Relaxed structures from a DFT study of Rh on Hf's site in HfO2 (Pca21)

They can include metastable forms and reference structures, such as a clean host or a free molecule. Learned potentials proposed many of the starting structures, and made any amorphous part.

A periodic cell (Hf63O128Rh, charge -3), relaxed in r2SCAN:
192
Lattice="0 10.0601 10.1175 0 10.0601 -10.1175 -10.4923 10.0601 0" pbc="T T T"
O -6.453 15.265 -8.854
O -1.349 10.188 -8.802
O -3.851 14.91 -8.847
O -9.004 19.816 -8.746
O -1.947 12.955 -8.262
O -7.12 17.895 -8.281
Hf -0.156 8.967 -7.653
Hf -2.761 11.204 -7.634
Hf -5.426 13.903 -7.581
Hf -8.055 16.258 -7.572
O -1.39 10.284 -6.304
O -4.056 14.908 -6.322
O -6.694 15.245 -6.31
O -9.284 19.918 -6.276
O -0.705 7.899 -5.778
O -3.317 12.232 -5.766
O -5.95 12.902 -5.782
O -8.567 17.265 -5.773
O -3.334 17.27 -5.781
O -5.951 17.944 -5.766
O -0.697 12.978 -5.671
O -8.499 22.24 -5.606
Hf -2.422 8.891 -5.073
Hf -5.055 11.232 -5.071
Hf -5.085 16.259 -5.052
Hf -7.708 18.961 -5.065
Hf -10.303 21.319 -5.066
Hf -7.741 13.867 -5.016
Hf -2.46 13.916 -5.045
Hf -10.32 16.283 -5.05
O -1.186 5.197 -3.8
O -3.819 9.873 -3.807
O -6.442 10.225 -3.828
O -1.202 10.261 -3.793
O -3.822 14.919 -3.789
O -9.019 15 -3.811
O -6.429 15.274 -3.785
O -1.204 15.294 -3.783
O -9.079 19.935 -3.78
O -3.834 19.933 -3.809
O -6.455 20.324 -3.801
O -9.074 24.976 -3.778
O -1.915 7.891 -3.253
O -4.529 12.231 -3.258
O -7.112 12.898 -3.259
O -1.911 17.948 -3.279
O -7.168 17.962 -3.251
O -1.937 12.938 -3.216
O -9.79 17.292 -3.243
O -4.544 17.273 -3.248
O -9.807 22.29 -3.199
O -7.165 23.005 -3.212
Hf -0.168 3.788 -2.503
Hf -2.788 6.208 -2.53
Hf -5.421 8.898 -2.532
Hf -0.171 8.901 -2.531
Hf -8.09 11.237 -2.514
Hf -2.793 11.234 -2.537
Hf -5.412 13.912 -2.528
Hf -0.18 13.928 -2.522
Hf -8.032 16.28 -2.524
Hf -2.791 16.287 -2.522
Hf -5.423 18.956 -2.534
Hf -8.05 21.308 -2.537
O -1.423 5.278 -1.266
O -4.022 9.868 -1.276
O -6.61 10.294 -1.281
O -1.418 10.255 -1.272
O -9.286 14.924 -1.284
O -4.038 14.904 -1.266
O -6.66 15.282 -1.265
O -1.424 15.28 -1.266
O -9.288 19.938 -1.273
O -4.088 19.951 -1.28
O -1.543 20.217 -1.321
O -6.684 20.306 -1.279
O -9.295 24.953 -1.258
Rh -10.309 11.28 -0.934
O -8.544 12.29 -0.799
O -0.751 2.984 -0.726
O -3.332 7.212 -0.725
O -5.944 7.888 -0.737
O -0.701 7.904 -0.709
O -3.33 12.231 -0.727
O -5.935 12.939 -0.705
O -0.711 12.921 -0.718
O -8.587 17.267 -0.713
O -3.342 17.262 -0.721
O -5.963 17.941 -0.727
O -0.702 17.936 -0.721
O -8.569 22.29 -0.712
O -3.335 22.296 -0.727
O -5.951 22.982 -0.731
O -8.533 27.253 -0.654
Hf -2.439 3.856 0.018
Hf -5.078 6.21 0.007
Hf -7.696 8.904 0.03
Hf -2.45 8.888 -0.004
Hf -5.079 11.232 -0.012
Hf -7.706 13.917 0.006
Hf -2.456 13.919 -0.009
Hf -10.341 16.249 -0.01
Hf -5.073 16.263 -0.003
Hf -7.705 18.941 -0.012
Hf -2.446 18.955 0.047
Hf -10.326 21.296 -0.015
Hf -5.082 21.298 -0.007
Hf -7.695 23.984 -0.006
Hf -10.313 26.341 0.025
O -6.425 10.223 1.247
O -1.206 10.248 1.246
O -9.094 19.915 1.237
O -3.902 19.905 1.247
O -6.475 20.3 1.241
O -1.232 5.247 1.262
O -3.821 9.88 1.254
O -9.095 14.887 1.261
O -3.84 14.895 1.258
O -6.464 15.285 1.266
O -1.209 15.251 1.256
O -9.072 24.938 1.275
O -4.526 7.213 1.799
O -1.924 7.891 1.808
O -4.547 12.231 1.816
O -7.164 12.904 1.792
O -1.929 12.907 1.784
O -9.793 17.252 1.812
O -4.552 17.251 1.815
O -7.175 17.942 1.806
O -1.9 17.881 1.798
O -9.795 22.283 1.777
O -4.542 22.284 1.8
O -7.148 22.959 1.771
O -9.799 27.301 1.831
O -9.776 12.226 2.217
Hf -2.798 6.197 2.53
Hf -5.423 8.881 2.534
Hf -0.179 8.878 2.512
Hf -8.103 11.216 2.522
Hf -2.799 11.236 2.524
Hf -5.438 13.908 2.527
Hf -0.172 13.909 2.517
Hf -8.057 16.254 2.533
Hf -2.796 16.253 2.531
Hf -5.426 18.947 2.517
Hf -8.037 21.281 2.48
Hf -0.191 3.833 2.564
O -1.432 5.235 3.811
O -4.039 9.875 3.785
O -6.656 10.24 3.785
O -1.421 10.23 3.757
O -9.281 14.906 3.812
O -4.05 14.896 3.792
O -6.665 15.281 3.789
O -1.428 15.276 3.787
O -9.274 19.921 3.754
O -4.018 19.922 3.774
O -6.655 20.302 3.766
O -9.324 24.959 3.804
O -8.558 22.301 4.203
O -0.699 7.887 4.326
O -3.333 12.231 4.333
O -5.944 12.929 4.342
O -0.745 12.894 4.266
O -8.571 17.268 4.339
O -3.327 17.263 4.339
O -5.952 17.947 4.334
Hf -5.081 11.234 5.043
Hf -10.3 21.304 5.002
Hf -2.441 8.888 5.053
Hf -7.695 13.921 5.083
Hf -2.442 13.917 5.052
Hf -10.317 16.276 5.08
Hf -5.071 16.269 5.058
Hf -7.696 18.959 5.057
O -1.206 10.285 6.277
O -3.819 14.908 6.318
O -6.443 15.286 6.322
O -9.099 19.983 6.274
O -9.635 22.509 6.541
O -1.911 12.909 6.839
O -4.55 12.244 6.852
O -9.779 17.288 6.876
O -4.543 17.269 6.863
O -7.168 17.951 6.862
Hf -0.176 8.948 7.619
Hf -2.801 11.237 7.575
Hf -5.413 13.926 7.592
Hf -8.053 16.289 7.617
O -4.04 14.915 8.849
O -6.655 15.278 8.848
O -9.101 19.695 8.805

A periodic cell (Hf63O128Rh, charge -2, atomic moments summing to 1 μB), relaxed in r2SCAN with forces of up to 0.11 eV/Å left:
192
Lattice="0 10.0601 10.1175 0 10.0601 -10.1175 -10.4923 10.0601 0" pbc="T T T"
O -1.254 10.295 -8.891
O -3.85 14.903 -8.854
O -6.459 15.283 -8.857
O -9.086 19.945 -8.858
O -7.173 17.956 -8.283
O -1.939 12.962 -8.247
Hf -0.173 8.948 -7.645
Hf -2.78 11.229 -7.618
Hf -5.421 13.918 -7.591
Hf -8.052 16.276 -7.578
O -1.394 10.265 -6.343
O -4.048 14.904 -6.324
O -6.668 15.269 -6.326
O -9.256 19.884 -6.317
O -0.701 7.893 -5.784
O -3.316 12.227 -5.764
O -5.943 12.913 -5.779
O -8.563 17.241 -5.752
O -3.338 17.267 -5.79
O -5.955 17.945 -5.777
O -0.701 12.983 -5.641
O -8.474 22.223 -5.597
Hf -2.428 8.894 -5.074
Hf -5.063 11.23 -5.064
Hf -5.076 16.268 -5.054
Hf -7.707 18.945 -5.058
Hf -10.292 21.314 -5.091
Hf -7.701 13.908 -5.047
Hf -2.462 13.914 -5.032
Hf -10.325 16.268 -5.048
O -1.2 5.203 -3.788
O -3.821 9.871 -3.805
O -6.444 10.229 -3.807
O -1.201 10.26 -3.816
O -9.061 14.905 -3.793
O -3.837 14.912 -3.789
O -6.449 15.275 -3.795
O -1.205 15.277 -3.782
O -9.089 19.923 -3.794
O -3.832 19.923 -3.8
O -6.46 20.311 -3.8
O -9.07 24.967 -3.773
O -1.914 7.89 -3.259
O -7.15 12.905 -3.256
O -1.904 17.907 -3.306
O -4.542 12.228 -3.25
O -1.949 12.937 -3.199
O -9.794 17.264 -3.243
O -4.548 17.268 -3.248
O -7.175 17.946 -3.245
O -9.812 22.277 -3.21
O -7.167 22.998 -3.202
Hf -0.174 3.8 -2.486
Hf -2.785 6.197 -2.529
Hf -5.408 8.887 -2.535
Hf -0.169 8.897 -2.541
Hf -8.075 11.2 -2.512
Hf -2.792 11.231 -2.532
Hf -5.429 13.907 -2.52
Hf -0.18 13.912 -2.522
Hf -8.051 16.259 -2.526
Hf -2.79 16.273 -2.526
Hf -5.434 18.949 -2.528
Hf -8.056 21.297 -2.541
O -1.557 20.14 -1.398
O -1.421 5.228 -1.263
O -4.016 9.861 -1.275
O -1.411 10.248 -1.281
O -6.591 10.285 -1.275
O -9.288 14.917 -1.265
O -4.043 14.9 -1.261
O -6.67 15.276 -1.27
O -1.422 15.274 -1.26
O -9.295 19.933 -1.273
O -4.112 19.949 -1.266
O -6.695 20.304 -1.27
O -9.291 24.945 -1.258
O -8.545 12.251 -0.77
O -0.717 2.893 -0.706
O -3.33 7.206 -0.725
O -5.952 7.887 -0.738
O -0.709 7.886 -0.722
O -3.326 12.226 -0.716
O -5.938 12.936 -0.7
O -0.707 12.919 -0.704
O -8.585 17.262 -0.716
O -3.339 17.269 -0.732
O -5.963 17.939 -0.718
O -0.693 17.922 -0.708
O -8.572 22.288 -0.711
O -3.336 22.28 -0.712
O -5.952 22.986 -0.712
O -8.534 27.256 -0.658
Hf -2.42 3.827 0.013
Hf -5.074 6.202 -0.006
Hf -7.703 8.915 -0.031
Hf -2.448 8.888 -0.006
Hf -5.074 11.23 -0.01
Hf -7.715 13.904 -0.002
Hf -2.453 13.915 0
Hf -10.336 16.252 0.001
Hf -5.076 16.259 -0.001
Hf -7.708 18.938 -0.005
Hf -2.446 18.969 -0.008
Hf -10.319 21.295 -0.006
Hf -5.091 21.299 0.001
Hf -7.702 23.982 0.001
Hf -10.309 26.327 0.018
Rh -10.174 11.418 0.245
O -1.209 10.248 1.245
O -9.082 19.93 1.245
O -1.231 5.247 1.266
O -3.833 9.877 1.254
O -6.451 10.242 1.251
O -9.101 14.87 1.28
O -3.829 14.907 1.261
O -6.462 15.282 1.266
O -1.21 15.277 1.271
O -3.856 19.923 1.254
O -6.465 20.301 1.258
O -9.078 24.953 1.279
O -4.544 7.208 1.798
O -1.927 7.892 1.805
O -4.55 12.236 1.817
O -7.182 12.916 1.813
O -1.925 12.916 1.81
O -9.787 17.255 1.807
O -4.54 17.262 1.807
O -7.169 17.942 1.814
O -1.911 17.96 1.818
O -9.792 22.289 1.806
O -4.542 22.29 1.814
O -7.16 22.973 1.8
O -9.794 27.328 1.828
O -9.806 12.204 2.345
Hf -2.802 6.199 2.522
Hf -5.43 8.888 2.526
Hf -0.176 8.883 2.513
Hf -2.801 11.232 2.527
Hf -5.426 13.921 2.533
Hf -0.172 13.914 2.533
Hf -8.052 16.254 2.536
Hf -2.789 16.276 2.532
Hf -5.418 18.947 2.526
Hf -8.044 21.292 2.518
Hf -0.202 3.877 2.597
Hf -8.045 11.227 2.556
O -1.429 5.232 3.811
O -4.04 9.875 3.784
O -6.646 10.244 3.795
O -1.414 10.239 3.764
O -9.278 14.908 3.828
O -4.04 14.907 3.787
O -6.662 15.28 3.792
O -1.421 15.279 3.795
O -9.281 19.932 3.753
O -4.024 19.932 3.778
O -6.657 20.31 3.781
O -9.302 24.963 3.799
O -0.696 7.885 4.317
O -3.324 12.228 4.338
O -5.936 12.927 4.34
O -0.71 12.914 4.326
O -8.572 17.267 4.34
O -3.323 17.267 4.338
O -5.941 17.945 4.331
O -8.57 22.3 4.309
Hf -10.315 21.281 5.037
Hf -2.438 8.881 5.058
Hf -5.071 11.232 5.059
Hf -7.685 13.919 5.096
Hf -2.442 13.911 5.066
Hf -10.32 16.282 5.096
Hf -5.068 16.266 5.06
Hf -7.69 18.951 5.055
O -1.2 10.251 6.277
O -3.822 14.905 6.316
O -6.439 15.275 6.322
O -9.081 19.955 6.252
O -9.779 22.292 6.83
O -4.558 12.233 6.858
O -1.925 12.907 6.861
O -9.782 17.266 6.888
O -4.532 17.261 6.864
O -7.155 17.939 6.856
Hf -0.169 8.925 7.633
Hf -2.796 11.217 7.593
Hf -5.409 13.914 7.596
Hf -8.043 16.279 7.614
O -9.089 19.724 8.716
O -4.035 14.905 8.846
O -6.653 15.271 8.85

A periodic cell (Hf63O128Rh, atomic moments summing to 1 μB), relaxed in r2SCAN:
192
Lattice="0 10.0601 10.1175 0 10.0601 -10.1175 -10.4923 10.0601 0" pbc="T T T"
O -1.165 10.276 -8.922
O -3.826 14.896 -8.856
O -9.071 19.972 -8.851
O -6.454 15.28 -8.849
O -1.917 12.942 -8.267
O -7.177 17.963 -8.301
Hf -0.18 8.903 -7.608
Hf -2.786 11.243 -7.594
Hf -5.422 13.915 -7.578
Hf -8.047 16.266 -7.574
O -1.409 10.249 -6.349
O -4.044 14.902 -6.322
O -6.669 15.273 -6.32
O -9.274 19.928 -6.332
O -0.702 7.889 -5.78
O -3.326 12.229 -5.774
O -5.953 12.916 -5.769
O -0.705 12.922 -5.762
O -8.578 17.257 -5.768
O -3.34 17.268 -5.786
O -5.958 17.943 -5.78
O -8.575 22.3 -5.778
Hf -2.445 8.885 -5.062
Hf -5.074 11.23 -5.054
Hf -5.077 16.263 -5.052
Hf -10.318 21.291 -5.06
Hf -7.702 13.912 -5.047
Hf -2.456 13.91 -5.046
Hf -10.329 16.264 -5.045
Hf -7.702 18.939 -5.05
O -1.196 5.203 -3.771
O -3.831 9.867 -3.794
O -6.455 10.249 -3.788
O -1.21 10.243 -3.806
O -9.077 14.897 -3.782
O -3.834 14.902 -3.792
O -6.456 15.273 -3.791
O -1.208 15.264 -3.788
O -9.082 19.93 -3.797
O -3.837 19.922 -3.795
O -6.46 20.306 -3.791
O -9.077 24.962 -3.786
O -1.919 7.874 -3.254
O -1.914 17.916 -3.288
O -9.795 22.29 -3.25
O -4.545 12.231 -3.246
O -7.173 12.914 -3.234
O -1.923 12.911 -3.242
O -9.789 17.261 -3.243
O -4.55 17.258 -3.247
O -7.174 17.942 -3.248
O -7.173 22.976 -3.246
Hf -0.152 3.82 -2.502
Hf -2.786 6.185 -2.509
Hf -5.42 8.88 -2.524
Hf -0.181 8.882 -2.529
Hf -8.068 11.233 -2.509
Hf -2.801 11.231 -2.524
Hf -5.424 13.913 -2.522
Hf -0.176 13.913 -2.518
Hf -8.047 16.262 -2.52
Hf -2.799 16.264 -2.524
Hf -5.429 18.943 -2.52
Hf -8.051 21.293 -2.523
O -1.574 20.151 -1.377
O -4.049 9.87 -1.264
O -6.684 10.231 -1.264
O -1.426 10.236 -1.272
O -9.283 14.902 -1.252
O -4.047 14.896 -1.26
O -6.66 15.282 -1.261
O -1.427 15.268 -1.262
O -9.303 19.929 -1.264
O -4.111 19.945 -1.256
O -6.696 20.302 -1.26
O -9.29 24.966 -1.256
O -1.415 5.14 -1.241
O -0.651 2.752 -0.664
O -3.325 7.192 -0.715
O -5.953 7.883 -0.709
O -0.719 7.864 -0.73
O -8.555 12.245 -0.69
O -3.335 12.232 -0.716
O -5.966 12.913 -0.718
O -0.713 12.911 -0.716
O -8.583 17.261 -0.713
O -3.34 17.267 -0.731
O -5.967 17.94 -0.715
O -0.717 17.914 -0.715
O -8.584 22.298 -0.719
O -3.33 22.281 -0.714
O -5.959 22.977 -0.72
O -8.583 27.34 -0.727
Hf -2.443 3.805 0.036
Hf -5.072 6.19 0
Hf -7.694 8.88 0.006
Hf -2.455 8.882 0.005
Hf -5.077 11.236 0.004
Hf -7.69 13.945 0.023
Hf -2.455 13.916 0.009
Hf -10.322 16.261 0.012
Hf -5.069 16.27 0.004
Hf -7.704 18.942 0.011
Hf -2.461 18.951 -0.005
Hf -10.323 21.294 0.006
Hf -5.091 21.296 0.01
Hf -7.7 23.976 0.007
Hf -10.325 26.322 0.009
Rh -10.133 11.301 0.176
O -1.21 5.229 1.278
O -3.831 9.874 1.264
O -6.445 10.249 1.271
O -1.21 10.245 1.255
O -9.08 14.905 1.282
O -3.828 14.908 1.27
O -6.452 15.282 1.27
O -1.207 15.284 1.274
O -9.078 19.935 1.268
O -3.819 19.942 1.267
O -6.452 20.303 1.27
O -9.073 24.965 1.274
O -4.547 7.2 1.807
O -1.921 7.887 1.809
O -4.544 12.239 1.808
O -7.162 12.925 1.821
O -1.918 12.918 1.813
O -9.785 17.267 1.811
O -4.535 17.271 1.81
O -7.164 17.948 1.822
O -1.915 17.969 1.828
O -9.788 22.295 1.814
O -4.536 22.301 1.814
O -7.161 22.972 1.809
O -9.779 27.34 1.803
O -9.787 12.243 1.874
Hf -2.805 6.207 2.535
Hf -5.412 8.881 2.537
Hf -0.175 8.89 2.531
Hf -2.798 11.236 2.534
Hf -5.413 13.924 2.543
Hf -0.175 13.915 2.541
Hf -2.794 16.273 2.539
Hf -5.414 18.948 2.54
Hf -8.042 21.294 2.537
Hf -0.191 3.905 2.566
Hf -7.997 11.24 2.565
Hf -8.043 16.275 2.55
O -1.426 5.223 3.805
O -4.04 9.876 3.793
O -6.653 10.244 3.805
O -1.418 10.246 3.777
O -9.291 14.92 3.814
O -4.039 14.906 3.802
O -6.663 15.279 3.799
O -1.422 15.276 3.806
O -9.284 19.929 3.801
O -4.034 19.934 3.793
O -6.662 20.307 3.798
O -9.293 24.965 3.8
O -0.709 7.886 4.325
O -3.327 12.235 4.346
O -5.957 12.912 4.339
O -0.706 12.911 4.342
O -3.33 17.265 4.342
O -5.95 17.949 4.348
O -8.571 22.294 4.334
O -8.575 17.268 4.352
Hf -2.448 8.885 5.06
Hf -5.07 11.235 5.073
Hf -7.696 13.924 5.074
Hf -2.441 13.909 5.081
Hf -10.326 16.285 5.094
Hf -5.071 16.268 5.074
Hf -7.696 18.95 5.075
Hf -10.318 21.289 5.058
O -1.204 10.247 6.29
O -3.822 14.903 6.328
O -6.452 15.275 6.326
O -9.079 19.922 6.349
O -9.777 22.295 6.846
O -4.556 12.24 6.863
O -1.91 12.905 6.894
O -9.796 17.267 6.886
O -4.534 17.255 6.883
O -7.16 17.942 6.873
Hf -0.215 8.904 7.624
Hf -2.809 11.217 7.591
Hf -5.422 13.916 7.596
Hf -8.054 16.269 7.594
O -4.043 14.893 8.854
O -6.671 15.28 8.856
O -9.346 19.996 8.884

A periodic cell (Hf63O128Rh, charge +2, atomic moments summing to 2.8 μB), relaxed in r2SCAN with forces of up to 0.15 eV/Å left:
192
Lattice="0 10.0601 10.1175 0 10.0601 -10.1175 -10.4923 10.0601 0" pbc="T T T"
O -1.038 10.273 -9.011
O -3.832 14.896 -8.847
O -6.452 15.275 -8.844
O -1.886 12.922 -8.288
O -7.153 17.951 -8.296
Hf -0.155 8.874 -7.597
Hf -2.811 11.27 -7.562
Hf -5.432 13.917 -7.564
Hf -8.037 16.245 -7.577
O -1.401 10.25 -6.395
O -4.041 14.901 -6.319
O -6.668 15.268 -6.314
O -9.259 19.937 -6.346
O -0.696 7.898 -5.796
O -3.338 12.23 -5.777
O -5.957 12.911 -5.766
O -0.71 12.91 -5.787
O -8.579 17.259 -5.779
O -3.343 17.269 -5.793
O -5.953 17.933 -5.774
O -8.577 22.306 -5.791
Hf -2.45 8.889 -5.071
Hf -10.325 16.275 -5.065
Hf -10.313 21.289 -5.06
Hf -5.084 11.225 -5.045
Hf -7.697 13.901 -5.05
Hf -2.457 13.907 -5.037
Hf -5.076 16.256 -5.043
Hf -7.693 18.925 -5.04
O -1.196 5.22 -3.789
O -3.838 9.856 -3.796
O -1.214 10.237 -3.831
O -6.462 10.25 -3.777
O -9.093 14.886 -3.787
O -3.834 14.89 -3.79
O -1.207 15.247 -3.794
O -6.463 15.258 -3.788
O -9.084 19.919 -3.803
O -3.832 19.91 -3.794
O -6.456 20.295 -3.782
O -9.071 24.957 -3.783
O -1.918 7.865 -3.274
O -1.907 17.895 -3.313
O -9.79 22.282 -3.261
O -7.165 22.966 -3.25
O -4.547 12.224 -3.243
O -7.179 12.905 -3.224
O -1.921 12.897 -3.249
O -9.783 17.245 -3.244
O -4.546 17.249 -3.245
O -7.17 17.927 -3.249
Hf -0.14 3.864 -2.597
Hf -2.78 6.188 -2.508
Hf -5.414 8.871 -2.527
Hf -0.184 8.874 -2.541
Hf -8.038 11.214 -2.534
Hf -2.803 11.222 -2.525
Hf -5.417 13.905 -2.522
Hf -0.17 13.899 -2.519
Hf -2.795 16.246 -2.532
Hf -8.034 16.261 -2.53
Hf -5.423 18.938 -2.514
Hf -8.045 21.281 -2.523
O -1.624 20.098 -1.417
O -4.058 9.865 -1.259
O -6.71 10.204 -1.252
O -1.426 10.216 -1.284
O -4.043 14.887 -1.259
O -6.651 15.281 -1.262
O -1.42 15.259 -1.264
O -9.304 19.908 -1.264
O -6.707 20.29 -1.251
O -9.284 24.961 -1.258
O -1.397 5.039 -1.247
O -9.283 14.815 -1.236
O -4.133 19.953 -1.249
O -0.725 7.823 -0.755
O -3.313 7.168 -0.71
O -5.935 7.872 -0.709
O -3.335 12.226 -0.716
O -5.982 12.896 -0.719
O -0.712 12.901 -0.718
O -8.576 17.218 -0.715
O -3.338 17.263 -0.749
O -5.969 17.93 -0.716
O -0.715 17.905 -0.724
O -8.58 22.292 -0.726
O -3.284 22.288 -0.717
O -5.944 22.969 -0.722
O -8.581 27.358 -0.743
O -0.609 2.552 -0.621
O -8.516 12.181 -0.614
Hf -5.076 6.181 0.001
Hf -7.644 8.83 0.035
Hf -2.448 8.872 0.002
Hf -5.064 11.231 0.018
Hf -2.452 13.91 0.009
Hf -7.653 13.973 0.037
Hf -10.313 16.253 0.014
Hf -5.06 16.267 -0.002
Hf -7.701 18.925 0.012
Hf -2.475 18.931 -0.02
Hf -10.314 21.285 0.003
Hf -5.092 21.288 0.016
Hf -7.697 23.966 0.007
Hf -10.32 26.308 -0.004
Hf -2.512 3.841 0.063
Rh -10.06 11.288 0.195
O -1.197 10.235 1.244
O -1.221 5.227 1.271
O -8.999 9.946 1.264
O -3.809 9.87 1.266
O -6.406 10.235 1.294
O -9.087 14.884 1.294
O -3.822 14.914 1.273
O -6.45 15.272 1.266
O -1.198 15.289 1.272
O -9.063 19.929 1.273
O -3.771 19.971 1.272
O -6.43 20.288 1.272
O -9.071 24.96 1.27
O -4.538 7.196 1.801
O -1.912 7.887 1.807
O -9.783 12.247 1.833
O -4.537 12.242 1.808
O -7.17 12.918 1.82
O -1.909 12.92 1.816
O -9.783 17.256 1.797
O -4.515 17.282 1.789
O -7.156 17.936 1.827
O -1.897 17.99 1.824
O -9.782 22.287 1.816
O -4.525 22.322 1.806
O -7.157 22.963 1.81
O -9.75 27.349 1.784
Hf -2.808 6.228 2.545
Hf -0.166 8.888 2.528
Hf -2.784 11.234 2.531
Hf -0.167 13.909 2.539
Hf -2.781 16.278 2.536
Hf -5.409 18.939 2.547
Hf -8.038 21.288 2.544
Hf -0.204 3.947 2.588
Hf -5.377 8.871 2.554
Hf -7.93 11.231 2.61
Hf -5.396 13.924 2.554
Hf -8.044 16.278 2.563
O -1.424 5.217 3.799
O -4.023 9.879 3.796
O -6.632 10.231 3.823
O -1.402 10.25 3.768
O -9.295 14.925 3.823
O -4.031 14.907 3.802
O -6.658 15.273 3.798
O -1.414 15.277 3.801
O -9.281 19.923 3.812
O -4.037 19.938 3.798
O -6.657 20.301 3.805
O -9.283 24.965 3.799
O -0.707 7.88 4.316
O -3.322 12.234 4.346
O -5.96 12.895 4.326
O -3.329 17.27 4.332
O -5.946 17.943 4.349
O -8.57 22.284 4.348
O -0.695 12.918 4.358
O -8.574 17.267 4.351
Hf -2.443 8.889 5.045
Hf -5.061 11.229 5.082
Hf -7.692 13.924 5.08
Hf -2.445 13.911 5.071
Hf -10.326 16.292 5.108
Hf -5.062 16.264 5.078
Hf -7.695 18.944 5.075
Hf -10.319 21.285 5.062
O -1.207 10.243 6.278
O -3.813 14.899 6.336
O -6.445 15.267 6.324
O -9.075 19.905 6.374
O -4.545 12.237 6.86
O -1.882 12.904 6.897
O -4.525 17.244 6.891
O -9.788 17.256 6.884
O -7.144 17.93 6.865
O -9.763 22.288 6.881
Hf -0.247 8.884 7.605
Hf -2.807 11.213 7.579
Hf -5.421 13.906 7.594
Hf -8.047 16.26 7.591
O -4.043 14.886 8.865
O -6.666 15.274 8.858
O -9.443 20.061 8.902
